Computed values

DFT-HSE06 gives trigonal MgHg₅S₂Te₄ (#156) ((0001) in-plane biaxial strain of +2.4%, no out-of-plane cell relaxation) a computed band gap E_g of 0.0 eV. DFT-r2SCAN gives monoclinic Ni₅Sn (#12) (spin-restricted) an electronic density of states near the Fermi level (within about 0.4 eV) of 1.416 states/eV per atom and a total energy relative to the FM-initialised calculation of 10.90 meV per Ni atom. HSE06+D3(BJ) gives triclinic C₁₂H₄Sb₂Se₂ (#2) an electronic density of states near the Fermi level (within about 0.4 eV) of 0.086 states/eV per atom. DFT-r2SCAN predicts that trigonal NaSrRhF₆ (#149) (+1.6% isotropic strain within the (0001) plane) has a strain energy per atom of 1.260 meV per atom and a mean in-plane stress σ_∥ (positive = tensile) of 0.937 GPa. rev-vdW-DF2 predicts that monoclinic C₂F₆Se (#11) (external pressure of 3 GPa) (remark: doubtful) has a directionally averaged hole effective mass (harmonic mean) of 6.153 m0. DFT-r2SCAN gives Ru2Co3Si10 (R-3m) (at 7.5 GPa) an electronic density of states near the Fermi level (within about 0.4 eV) of 0.350 states/eV per atom. optB88-vdW predicts that cubic ZrPdAuPb (#216) has an electronic density of states near the Fermi level (within about 0.2 eV) of 0.436 states/eV per atom and a mean Fermi velocity ⟨v_F⟩ of 6.581 10⁵ m/s. DFT-r2SCAN predicts that Mn4GaAl3 (Pmmm) (spins ferromagnetic) has an electronic density of states near the Fermi level (within about 0.4 eV) of 0.508 states/eV per atom, an electron spin polarization in an energy window around E_F of -37.00 % and a maximum site-projected spin moment of 2.921 Bohr magnetons. DFT-r2SCAN gives triclinic Sr₂HfBiO₆ (#2) a computed band gap E_g of 0.0 eV. HSE03 gives monoclinic RuNiCo₄ (#12) (in the unit cell of RuIrCo₄) an electronic density of states near the Fermi level (within about 0.2 eV) of 0.379 states/eV per atom, an electron spin polarization in an energy window around E_F of -42.80 % and a maximum site-projected spin moment of 2.285 Bohr magnetons. MACE-MPA-0 (machine-learned potential) gives tetragonal Ta₅WCo₄ (#123) a Hill shear modulus of 50.16 GPa, a Young's modulus (Voigt–Reuss–Hill average) of 139.7 GPa, a C11 of 306.4 GPa, a C12 of 236.9 GPa, a C13 of 169.3 GPa and a C33 of 243.3 GPa. r2SCAN+SOC predicts that cubic PuB₁₂ (#225) has a magnetic moment of 0.3 μB/atom. DFT-PBEsol gives hexagonal YSe (#186) a formation energy per atom of -1.3 eV/atom. DFT-r2SCAN gives cubic Sr₂PdAg (#225) a formation energy per atom of -0.4 eV/atom. DFT-PBEsol predicts that Fr2KI3 (P-3m1) (P3m1 order with 17% unlike pairs) has a formation energy per atom of -1.6 eV/atom. DFT-PBEsol gives orthorhombic Y₃Sc₂GaN₆ (#25) a computed band gap E_g of 0.3 eV. PET-OMat-S (machine-learned potential) gives monoclinic Sc₂MnC₂ (#12) a volume of 13 Å3/atom. DFT-r2SCAN gives trigonal TiGe₂O₆ (#162) (in the unit cell of ZrGe₂O₆) a Hill shear modulus of 116.3 GPa, a Young's modulus (Voigt–Reuss–Hill average) of 282.6 GPa, a C11 of 346.3 GPa, a C12 of 123.5 GPa and a C13 of 75.00 GPa. rVV10+U gives orthorhombic U₃O₈ (#65) (Cmmm starting structure) (remark: doubtful) an electronic density of states near the Fermi level (within about 0.4 eV) of 0.794 states/eV per atom and an electron spin polarization in an energy window around E_F of 22.74 %. rVV10+SOC predicts that tetragonal NiO₂ (#141) (remark: doubtful: it includes the strain energy of another functional's geometry) has a total-energy difference E − E_P3̄m1 of 180.7 meV per atom. SCAN+rVV10 predicts that trigonal VPt₃Se₆Te₂ (#156) (+2% [112̄0] uniaxial strain) (remark: doubtful: the cells may differ in a second way, such as a distortion that only some of them made, so their differences needn't come from the stated change) has an electronic density of states near the Fermi level (within about 0.4 eV) of 0.320 states/eV per atom. DFT-r2SCAN predicts that CoIr3 (I4/mmm) has a magnetic moment of 0.7 μB/atom. DFT-r2SCAN gives Ta4V5 (I4/mmm) (on the lattice of Ta4Nb5) a computed band gap E_g of 0.0 eV. DFT-r2SCAN predicts that monoclinic Ga₆PAs₅ (#5) has a formation energy per atom of -0.5 eV/atom. DFT-r2SCAN gives hexagonal perovskite BaNiO₃ (-2% isotropic strain within the (112̄0) plane) an electron effective mass of 1.67 m0. DFT-PBEsol gives rhombohedral NaTbSe₂ (#166) a maximum site-projected spin moment of 5.758 Bohr magnetons. DFT-PBEsol predicts that rhombohedral Ba₂Pd₆GeAs (#166) has a lowest zone-centre optic mode frequency (negative when imaginary) of 42.67 cm-1. MS0 predicts that GeS2 (I-42d) (+1% biaxial strain in the (100) plane) has an electron effective mass of 0.99 m0. mTASK predicts that Ta2Co (I4/mcm) (+1.5% uniaxial strain along [110]) (remark: doubtful: the average over energy may be far from the value at the Fermi level itself, and can even change the other way) has an electronic density of states near the Fermi level (within about 0.2 eV) of 0.784 states/eV per atom. DFT-r2SCAN predicts that Al8N2P4SbAs (Fmm2) (+4.5% uniaxial strain along [001]) has a volume of 19 Å3/atom. DFT-r2SCAN gives monoclinic Hf₂Se₃ (#12) a computed band gap E_g of 0.0 eV. Experimentally, LaPO4 (P21/c) has a volume of 12.79 Å³/atom (diffraction). DFT-PBEsol predicts that LaPO4 (I41/a) has a volume of 12 Å3/atom.